formula & symmetry & system & functional & volume per atom [Å³ per atom] & observed \\
\hline
beryllium (Be) & P6$_{3}$/mmc, hexagonal & at a pressure of 5 GPa & MACE-MPA-0 (machine-learned potential) & 7.5 & Be (P63/mmc) at ambient pressure: volume = 8.11 Å³/atom (diffraction) \\